DFT results

Crystal  Symmetry  Case  Theory  Remark  Electron effective mass m* [mₑ]  experimental value
B8 barium oxide  -  -  TASK  -  0.53  BaO (phase not stated): electron mass 0.86 m_e (500 to 700 K, polaron, Hall mobility)
SrZnOTe  P6$_{3}$mc  -  DFT-r2SCAN  -  0.22  -
LiCdAlTe3  Cm  -  DFT-PBEsol  -  0.18  -
BiGaO3  P4mm  -  TASK  -  0.39  -
SbNSe  P2$_{1}$/c  -  rev-vdW-DF2  doubtful  0.74  -
tetragonal CHN  -  at 4 GPa  MS-PBEl  -  1.29  -
Zr2I5Cl  Amm2  -  HSE06+D3(BJ)  doubtful: this method may have relaxed the cell to another structure than the given one  0.78  -
MgZn3STe3  Amm2  -  AM05  -  0.10  -
HoSb$_{2}$O$_{4}$Cl  P4/mmm  -  DFT-PBEsol  -  0.27  -
La$_{2}$CCl$_{2}$  P$\bar{3}$m1  -  r2SCAN+D3(BJ)  -  0.59  -
Bi2O2Se  I4/mmm  +1.5% uniaxial strain along [100]  DFT-HSE06  -  0.18  unstrained Bi2O2Se (I4/mmm): electron mass 0.13 m_e (in the basal plane, Shubnikov-de Haas oscillations)
C$_{10}$H$_{8}$N$_{2}$  P2$_{1}$/c  +3% uniaxial strain along [001], other dimensions held  rSCAN  doubtful  5.96  -
Ba$_{2}$BiTaO$_{6}$  C2/m  -  GLLB-SC  -  0.59  -
CaLi$_{4}$As$_{2}$  R$\bar{3}$m  -  DFT-HSE06  -  0.38  -
Cs$_{2}$AgRhCl$_{6}$  Fm$\bar{3}$m  on the lattice of Rb2AgRhCl6  DFT-r2SCAN  -  0.46  -
BaSiO3  R-3m  -  DFT-HSE06  -  0.41  -
Cu2CdTiTe4  I-42m  -  DFT-PBEsol  -  0.73  -
ordered MoOI$_{0.5}$Cl$_{3.5}$  P1  at 0.5 GPa  rev-vdW-DF2  -  1.23  -
CaV2O6  P-31m  -  DFT-PBEsol  doubtful  3.72  -
ordered Rb$_{0.5}$K$_{0.5}$BaSb  P$\bar{6}$m2  -  DFT-r2SCAN  -  0.32  -
CsLaTi$_{2}$O$_{6}$  P4/mmm  -  DFT-r2SCAN  doubtful  0.69  -
Ca2IrZnO6  R3  -  DFT-r2SCAN  doubtful  1.50  -
C$_{4}$H$_{5}$BrN$_{2}$O  P$\bar{1}$  -3% biaxial strain in the (001) plane  TASK  doubtful  3.32  -
Cu2GaAlS4  I-4  -3% uniaxial strain along [110]  DFT-HSE06  -  0.23  -